DFT results

| formula | space group | case | functional | remark | result | measured |
|---|---|---|---|---|---|---|
| BaClBr | P4/nmm | - | vdW-DF-cx | - | calculated Eg 4.57 eV | - |
| HoOs2Ge2 | I4/mmm | - | MACE-MPA-0 (machine-learned potential) | - | elastic tensor component C44 49.19 GPa; Poisson's ratio (Hill) 0.331; polycrystalline longitudinal elastic wave velocity vl 4.226 km s⁻¹; speed of sound (shear waves, polycrystal) 2.122 km s⁻¹; Debye temperature from elastic constants 270.2 K | - |
| SrZrPt2Bi2 | R3m | +0.75% equibiaxial strain in (0001) | DFT-PBE | - | volume per atom 27.0 A^3/atom | - |
| diindium trisulfide | - | freestanding sheet | HSE06@PBE | - | EA 5.63 eV | - |
| CdZrSb2 | P3m1 | - | DFT-PBE | - | lattice parameter a 4.740 Å; c lattice constant 6.257 Å; mass density 6.100 g/cm^3; mean NN distance 2.873 Å | - |
| CrTiHfN3 | P3m1 | - | DFT-PBE | - | DOS near EF (about ±0.2 eV) 0.395 states/eV per atom; spin polarization near the Fermi level 3.20 %; largest atomic spin magnetic moment 2.170 μ_B | - |
| GaAl3N4 | P-43m | -2% equibiaxial strain in (001) | HSE06@PBE | - | calculated minimum direct energy gap 4.576 eV | GaAl3N4 (alloy, P63mc): band gap 5.2 eV (film, doped, 295 K, photoluminescence) |
| InCu2 | P-3m1 | - | vdW-DF-cx | - | E_f 0.29 eV per atom | InCu2 (η, P63/mmc): formation enthalpy -24 kJ/mol |
| InSc3O6 | Pm | - | DFT-r2SCAN | - | calculated Eg 3.31 eV | - |
| Sn4S5Se3 | Cm | -1% equibiaxial strain in (001) | DFT-PBEsol | doubtful | hole effective mass mh* harmonically averaged over directions 0.553 m_e | - |
| GeSiO4 | Pmn2_1 | [001]–[100] shear strain: +3% | DFT-PBEsol | without LO-TO splitting | highest optical phonon frequency at Γ 896 cm^-1 | - |
| BiSbTe3 | R3m | P = 4.5 GPa | HSEsol | - | calculated minimum direct energy gap 0.162 eV | - |
| Y2GeSiO7 | Cm | - | MACE-MPA-0 (machine-learned potential) | without LO-TO splitting | highest optical phonon frequency at Γ 957 cm^-1 | - |
| LuTi2S4I | P4/mmm | - | DFT (LDA) | - | calculated Eg 0.00 eV | - |
| dilithium sulfide | Fm-3m | - | DFT-HSE06 | - | calculated minimum direct energy gap 5.709 eV | - |
| HfPtSi2 | Pmc2_1 | -1.2% equibiaxial strain in (010) | DFT (LDA) | doubtful: it relaxed to a cell whose proportions differ from the given one's by over 8% | DOS near EF (about ±0.2 eV) 0.459 states/eV per atom; total energy per atom referenced to zero strain 2.725 meV per atom; ⟨σ∥⟩ (tension positive) -2.485 GPa | - |
| ErSc | P-6m2 | - | PET-OMat-S (machine-learned potential) | - | elastic tensor component C44 26.99 GPa; Poisson's ratio (Hill) 0.237; polycrystalline longitudinal elastic wave velocity vl 3.529 km s⁻¹; speed of sound (shear waves, polycrystal) 2.070 km s⁻¹; Debye temperature from elastic constants 225.8 K | - |
| P2TeO8 | Pnnm | - | RPBE | - | calculated Eg 0.00 eV | - |
| rock-salt tin antimonide | - | +3% biaxial strain in (001), no Poisson relaxation | PET-OMAD-S (machine-learned potential) | - | total energy per atom referenced to zero strain 20.08 meV per atom; ⟨σ∥⟩ (tension positive) 3.534 GPa | - |
| TaNb3P4 | Imm2 | - | DFT-r2SCAN | - | mass density 7.600 g/cm^3; mean NN distance 2.538 Å; lattice parameter a 3.328 Å; b lattice parameter 13.29 Å; c lattice constant 5.766 Å; average distance from the P site to its 6 nearest neighbors 2.540 Å | - |
| CoAgCu2Al6 | P3m1 | -0.8% [0001] uniaxial strain | DFT-PBEsol | - | average Poisson strain 0.138 % | - |
| Mg3PAs | Pmm2 | +3% equibiaxial strain in (010) | DFT (LDA) | - | total energy per atom referenced to zero strain 13.11 meV per atom; ⟨σ∥⟩ (tension positive) 2.974 GPa | - |
| breithauptite (nickel monoantimonide) | - | - | DFT-PBE | - | lattice parameter a 3.965 Å; c lattice constant 5.155 Å; mass density 8.540 g/cm^3; mean NN distance 2.602 Å; shortest distance between nickel and a neighbouring atom 2.578 Å | a = 3.942, c = 5.155 Å (NiAs type), density 8.23 g/cm³ (breithauptite, specific gravity) |
| ScGa2BP4 | Pm | P = 4 GPa | DFT-PBE | - | longest center-to-vertex distance in the P coordination polyhedron 2.475 Å; relative volume variation -4.867 % | - |
| B2 CoFe | - | +1% [111] uniaxial strain | EAM (force field) | - | total energy per atom referenced to zero strain 1.069 meV per atom; uniaxial tensile stress (negative in compression) 2.956 GPa | - |
| PbGe | F-43m | under uniaxial strain of +1.6% in the [111] direction, other dimensions fixed | DFT-PBEsol | - | mean NN distance 2.743 Å; distance from germanium to the closest atom in its first coordination shell 2.743 Å; longest center-to-vertex distance in the Ge coordination polyhedron 2.757 Å | - |
| CaMg14Nb | P-6m2 | -0.8% equibiaxial strain in (0001) | DFT-PBEsol | - | lattice parameter a 6.367 Å; c lattice constant 10.21 Å; mass density 2.193 g/cm^3; mean NN distance 3.053 Å; distance from calcium to the closest atom in its first coordination shell 3.184 Å; longest center-to-vertex distance in the Ca coordination polyhedron 3.243 Å | - |
| HfCl3 | P63/mcm | at 1 GPa | r²SCAN+D3(BJ) | - | relative volume variation -5.231 % | - |
| GaB5P6 | Cm | - | MACE-MPA-0 (machine-learned potential) | - | Voigt–Reuss–Hill shear modulus 73.87 GPa; polycrystalline Young's modulus (Hill) 186.0 GPa | - |
| TeSe5 | C2 | +1.5% biaxial strain in (010), no Poisson relaxation | DFT (LDA) | - | calculated Eg 0.15 eV | - |
| Mo2RuCo | P3m1 | - | MACE-MPA-0 (machine-learned potential) | without LO-TO splitting | highest optical phonon frequency at Γ 205 cm^-1 | - |
| HfZr3O8 | P-4m2 | - | GW (G0W0@PBEsol) | - | calculated Eg 5.75 eV | - |